Simulation summary

## PtNiGe<sub>2</sub> (platinum nickel germanide) (#26)
WC results
calculated energy band gap: 0.00 eV

## delta-niobium(III) nitride
HSE06 results
calculated energy band gap: 0.00 eV
measured: band gap 0 eV (a metal, no gap)

## ZrTi<sub>3</sub>O<sub>8</sub> (zirconium titanium oxide) (#65), +4.5% [100]/[010] shear strain
PBE results
calculated energy band gap: 2.02 eV

## Ni<sub>2</sub>AlAs (nickel aluminum arsenide) (#26), +1% (100) biaxial strain
PBEsol results
calculated energy band gap: 0.00 eV

## H<sub>12</sub>CuSnN<sub>2</sub>O<sub>6</sub> (#2), +3% (100) biaxial strain
PBEsol+D3(BJ) results
calculated energy band gap: 0.76 eV

## MgZnO<sub>2</sub> (magnesium zinc oxide) (#8), [001] axis strained uniaxially by +4.5%
WC results
calculated energy band gap: 1.64 eV
measured: Mg0.5Zn0.5O (alloy): band gap 4.5 eV (film, metastable solid solution)

## Cu3Au-type Pt<sub>3</sub>Zn, [001] axis strained uniaxially by +3%
r2SCAN results
calculated energy band gap: 0.00 eV

## SnSi<sub>3</sub> (tin silicide) (#160), +0.75% (0001) biaxial strain
HSE06 results
calculated energy band gap: 0.57 eV

## Rh<sub>3</sub>O<sub>4</sub> (rhodium oxide) (#227), constrained to the Co<sub>3</sub>O<sub>4</sub> lattice
HSEsol results
calculated energy band gap: 0.00 eV

## ScAl<sub>6</sub>C<sub>2</sub>Te<sub>2</sub> (#6), constrained to the ScRh<sub>6</sub>C<sub>2</sub>Te<sub>2</sub> lattice
PBEsol results
calculated energy band gap: 0.00 eV

## Mn-Fe-Pt-Ni compound MnFePtNi<sub>9</sub> (#99), -2.4% (110) biaxial strain
r2SCAN results
calculated energy band gap: 0.00 eV

## indium mononitride
r2SCAN results
remark: doubtful: so small a gap may close between the k-points
calculated energy band gap: 0.09 eV
measured: band gap 0.7 eV (wurtzite, 298 K, approximate)

## PbSe2O5 (P21/c)
r2SCAN+rVV10 results
calculated energy band gap: 3.58 eV

## Mo<sub>2</sub>Al<sub>2</sub>CN<sub>3</sub> (#156)
PBE results
calculated energy band gap: 0.00 eV

## InGaO3 (R3c), +1.6% biaxial strain in the (11-20) plane
r2SCAN results
calculated energy band gap: 2.23 eV
measured: unstrained InGaO3 (β-Ga2O3 type, C2/m): band gap 3.3 eV (approximate)

## silicon(IV) oxide (#141)
HSE06+D3(BJ) results
calculated energy band gap: 8.19 eV
measured: SiO2 (amorphous, fused silica): band gap 9.0 eV (298 K)